First-principles data

G0W0 with spin-orbit coupling predicts that CaHgSn2As4 [I-4] has a computed energy band gap of 0.3 eV.

evGW0 predicts that O$_8$SnZr$_3$ [P$\bar{4}$3m] has a computed energy band gap of 6.3 eV.

Experiment gives SbSiTe3 (R-3) a band gap of 0.6 eV (powder, optical absorption edge). HSE06 gives SbSiTe3 [R-3] a computed energy band gap of 1.1 eV.

HSE06 gives ordered Ba$_{0.5}$Sr$_{0.5}$CaSiO$_4$ [P$\bar{3}$] a computed energy band gap of 5.9 eV.

G0W0 with spin-orbit coupling gives H$_4$O$_6$P$_2$Sr [P$\bar{1}$] a computed energy band gap of 10.3 eV.

r2SCANh gives MoO$_3$Y [Pnma] a computed energy band gap of 2.5 eV.

HSE06 predicts that Cu$_2$GeSe$_2$Te [Imm2] has a computed energy band gap of 0.5 eV.

Experimentally, Sr2TiO4 (I4/mmm) has a band gap of 3.52 eV (powder, 295 K, diffuse reflectance). HSE06 gives Ruddlesden-Popper Sr2TiO4 [I4/mmm] a computed energy band gap of 3.5 eV.

Measurements on Ba3In2O6 (I4/mmm) find a band gap of 2.8 eV (tetragonal, powder). DD-r2SCANH with spin-orbit coupling gives Ba3In2O6 [I4/mmm] a computed energy band gap of 3.0 eV.

r2SCAN gives Ni$_3$Pd$_5$ [P4/mmm] a computed energy band gap of 0.0 eV.

When LiCdP (F-43m) is measured, the band gap is 1.3 eV (half-Heusler). r2SCAN predicts that half-Heusler LiCdP [F-43m] has a computed energy band gap of 1.1 eV.

HSE06 predicts that wolframite-type scandium orthotantalate has a computed energy band gap of 5.8 eV.

HSE06+D3 predicts that Ag2InAlSe4 [I-4] has a computed energy band gap of 1.7 eV.

HSE06 gives Ga$_2$In$_6$O$_8$Pt [Fm$\bar{3}$m] a computed energy band gap of 1.6 eV.

HSE06 gives gadolinium scandium oxide [Pnma] a computed energy band gap of 6.2 eV.

HSE06 predicts that Ca3Au2Ge3 [Cmcm] has a computed energy band gap of 0.0 eV.

r2SCAN gives PScTi [P4/nmm] a computed energy band gap of 0.0 eV.

r2SCAN gives C$_2$GaTa$_3$ [P6$_3$/mmc] a computed energy band gap of 0.0 eV.

HSE06 gives ordered Hg$_{0.25}$Zn$_{0.75}$Se [I$\bar{4}$2m] a computed energy band gap of 1.6 eV.

r2SCAN+rVV10 predicts that Ag$_2$O$_6$TeZr [C2/m] has a computed energy band gap of 2.2 eV.

Measurements on AsCu3S4 (I-42m) find a band gap of 1.2 eV. HSE06 predicts that AsCu$_3$S$_4$ [I$\bar{4}$2m] has a computed energy band gap of 0.7 eV.

HSE06+D3 predicts that ordered CdTe$_{0.8}$S$_{0.2}$ [R3m] has a computed energy band gap of 1.2 eV.

r2SCAN predicts that cubic antiperovskite rubidium auride oxide has a computed energy band gap of 0.3 eV.

r2SCANh predicts that Bi2NiO6 [P42/mnm] has a computed energy band gap of 0.5 eV.